DFT results

| Crystal | Symmetry | Theory | V/N [A^3/atom] | measured |
|---|---|---|---|---|
| rhombohedral Sr3Au2 | R-3, No. 148 | DFT (r2SCAN) | 33.3 | volume = 32.59 Å³/atom (diffraction) |
| cubic Zr3TaN4 | Pm-3m, No. 221 | DFT (r2SCAN) | 11.7 | - |